DFT results

According to DFT (PBEsol), In4GaP5 (#82) has a hole mass (harmonic mean over directions) of 0.137 m_e.

According to DFT-LDA, SrAg2Sn2 (#129) (remark: doubtful) has a density of states within about 0.2 eV of the Fermi level of 0.469 states/eV per atom.

At the MACE-MPA-0 (machine-learned potential) level, RuNiPtTi (#216) shows an elastic constant C11 of 166.3 GPa, an elastic constant C12 of 246.3 GPa and an elastic constant C44 of 47.16 GPa.

According to MACE-MPA-0 (machine-learned potential), G-phase MnAl12 (-1.5% biaxial strain in the (001) plane) has an energy relative to the unstrained cell of 3.161 meV/atom and a mean in-plane stress, positive in tension of -2.239 GPa.

At the MS-PBEl level, Cs2HAuBr6 (I4/mmm) (remark: doubtful: it includes the strain energy of another functional's geometry) shows a formation energy of -0.9 eV/atom.

According to HSE06 hybrid DFT, CsScMnCl6 (#149) has a net magnetic moment of 0.6 μB/atom.

According to r2SCAN meta-GGA, In2Al2PAs3 (#65) has a density of states within about 0.2 eV of the Fermi level of 0.445 states/eV per atom.

According to r2SCAN meta-GGA, TiB2 (#191) (on the lattice of CrB2) has an elastic constant C33 of 620.9 GPa, an elastic constant C44 of 352.3 GPa, a Poisson's ratio (Hill average) of 0.144, a longitudinal speed of sound in a polycrystal of 12.72 km/s, a transverse speed of sound in a polycrystal of 8.203 km/s and an elastic Debye temperature of 1349 K. In experiments on unstrained TiB2 (P6/mmm), the C33 is 458.1 GPa (single crystal, 300 K), the C44 is 260 GPa (single crystal, dynamic resonance), the Poisson's ratio is 0.11 (ceramic, hot pressed), the longitudinal speed of sound is 11.4 km/s (polycrystal, 293 K, evaluation of measured elastic moduli), the transverse speed of sound is 7.32 km/s (ceramic, density 4.48 g/cm3) and the Debye temperature is 1217 K (from elastic constants, resonant ultrasound spectroscopy).